Calculated properties

InGa3N4 (Pmm2) (at 8 GPa) was studied in DFT-PBEsol, where its calculated bandgap energy equals 1.1 eV. When In0.25Ga0.75N (alloy, wurtzite, P63mc) is measured, the band gap is 2.71 eV (film, spectroscopic ellipsometry).

Within DD-PBE0, half-Heusler HfPtGe (F-43m) is found to have a calculated bandgap energy of 1.4 eV.

Within DFT-HSE06, Ta2W3Mo2 (R-3m) is found to have a calculated bandgap energy of 0.0 eV.

Within DFT-PBEsol, Mg4ZnO5 (I4/mmm) (+2.4% biaxial strain in the (001) plane) is found to have a calculated bandgap energy of 2.7 eV.

W5MoSi2 (P-4m2) was studied in DFT-r2SCAN, where its calculated bandgap energy equals 0.0 eV.

Within HSE12s, BaCa4Zn (P4/mmm) is found to have a calculated bandgap energy of 0.0 eV.

Within HSEsol, Sr2TaNbF14 (Pm) is found to have a calculated bandgap energy of 6.9 eV.

SnPb4SeTe4 (C2/m) was studied in DFT-HSE06, where its calculated bandgap energy equals 0.8 eV.

Pb2Ge3 (R3m) (on the lattice of Sn2Ge3) was studied in HSE12, where its calculated bandgap energy equals 0.0 eV.

Within DFT-HSE06, hcp Fe (P6_3/mmc) (+1.5% biaxial strain in the (11-20) plane, other dimensions held) is found to have a calculated bandgap energy of 0.0 eV. As measured, unstrained Fe (Im-3m) has a band gap of 0 eV (a metal, no gap).

ZrTe (P-6m2) was studied in DFT-r2SCAN, where its calculated bandgap energy equals 0.0 eV.

InAl2As2Sb (Imm2) was studied in optB88-vdW, where its calculated bandgap energy equals 0.4 eV.

CaHN (Pnma) (on the lattice of SrHN) was studied in AM05, where its calculated bandgap energy equals 1.8 eV.

KLi2VSe4 (I-42m) was studied in WC, where its calculated bandgap energy equals 0.8 eV.

Within HISS, HfZr5Rh4Cu2 (I4mm) (+1.5% biaxial strain in the (110) plane) is found to have a calculated bandgap energy of 0.0 eV.

Within rVV10, Sn2Ge2SeS2Te (Pm) is found to have a calculated bandgap energy of 0.5 eV.

AgAlO2 (P63/mmc) (+2.25% shear strain between [11-20] and [0001]) was studied in TASK, where its calculated bandgap energy equals 2.4 eV. Experimentally, unstrained AgAlO2 (β, cristobalite type) has a band gap of 2.95 eV.

Within DFT-HSE06, Au5Pt (P4/mmm) is found to have a calculated bandgap energy of 0.0 eV.

In4HfO8 (C2/m) was studied in DD-RSH-CAM, where its calculated bandgap energy equals 4.5 eV.

Within r2SCANh+SOC, Cs3Li2I5 (Imm2) is found to have a calculated bandgap energy of 4.7 eV.

Within DFT-PBEsol, AgSnSb (F-43m) (+1.5% uniaxial strain along [001]) is found to have a calculated bandgap energy of 0.0 eV.

Be4ZnS5 (R3m) was studied in DFT-HSE06, where its calculated bandgap energy equals 3.5 eV.

Within EV93, Hg6S5Te (P3m1) is found to have a calculated bandgap energy of 0.0 eV.

Al3PAs2 (Imm2) (+1.5% biaxial strain in the (001) plane) was studied in DFT-HSE06, where its calculated bandgap energy equals 2.0 eV.

Al3N2As (P6_3mc) was studied in mTASK, where its calculated bandgap energy equals 0.0 eV.

Hg2SnPbAs4 (I-42m) was studied in r2SCAN+SOC, where its calculated bandgap energy equals 0.0 eV.

ScY2N3 (Immm) was studied in DFT-PBEsol, where its calculated bandgap energy equals 0.0 eV.

Within HSE06+D3(BJ), 3R-WS2 (+4.5% biaxial strain in the (0001) plane) is found to have a calculated bandgap energy of 0.7 eV. Measurements on unstrained WS2 (3R, R3m) find an optical gap of 2.07 eV.

Within DD-r2SCANH+SOC, Rb2Po (I4/mmm) is found to have a calculated bandgap energy of 2.5 eV.

K3P (P6_3/mmc) was studied in r2SCAN50, where its calculated bandgap energy equals 2.7 eV.

Within HSE12, β-PbO (Pbcm) (+0.5% biaxial strain in the (100) plane) is found to have a calculated bandgap energy of 3.2 eV. When unstrained PbO (Pbcm) is measured, the band gap is 2.7 eV (at an unstated temperature).

Zn2TaN3 (Cmc21) was studied in DFT-HSE06, where its calculated bandgap energy equals 3.6 eV. In experiments on Zn2TaN3 (alloy, P63mc), the band gap is 2.4 eV (film, UV-Vis absorption).